formula  space group  method  lowest ω_opt(Γ) (< 0 if imaginary) [cm⁻¹]  lattice thermal conductivity at room temperature, averaged over x, y and z [W m⁻¹ K⁻¹]  in-plane (⊥ c) lattice thermal conductivity at room temperature [W m⁻¹ K⁻¹]  direction-averaged lattice contribution to the thermal conductivity at room temperature with every element isotopically pure [W m⁻¹ K⁻¹]  experiment
epsilon-InSe  P-6m2  r2SCAN+D3(BJ)  17.61  7.802  11.10  7.969  InSe (R3m): thermal conductivity = 8.5 W/(m K) (in the basal plane, 295 K, beam-offset time-domain thermoreflectance); InSe (γ, R3m): thermal conductivity = 1.74 W/(m K) (along c)